DFT results

DFT-PBE predicts that PbZnPF (100) [P4/nmm] (film thickness 7.9 Å) has an electron affinity of 3.5 eV.
DFT-PBEsol predicts that ordered Cd0.5Hg0.5S0.5Se0.5 (11-20) [P3m1] (film thickness 8.5 Å) has an electron affinity of 4.6 eV.
rev-vdW-DF2 predicts that a two-dimensional (2D) nanosheet of tungstenite (WS2) [P6_3/mmc] (1-layer-thick film) has an electron affinity of 4.0 eV. Measurements on WS2 (R3m) find an electron affinity of 3.62 eV (film, 1 layer, inverse photoemission with UPS).
DFT (LDA) predicts that the (101) surface of γ-SnF2 [P41212] (8.6 Å film) has an electron affinity of 2.8 eV.
DFT-PBEsol gives YAlN2 (11-20) [R3m] (film thickness 5.1 Å) an electron affinity of 2.7 eV.
DFT (LDA) predicts that a two-dimensional (2D) nanosheet of beta-GaSe (2 layers thick) has an electron affinity of 4.4 eV. In experiments on GaSe (phase not stated), the electron affinity is 3.35 eV.
DFT (LDA) gives a sheet of In2SeS [P3m1] (3 layers) (remark: doubtful) an electron affinity of 5.3 eV.
HSE06+D3(BJ) predicts that ordered Mg0.5Zn0.5O (11-20) [P3m1] (film thickness 6.6 Å) has an electron affinity of 3.1 eV.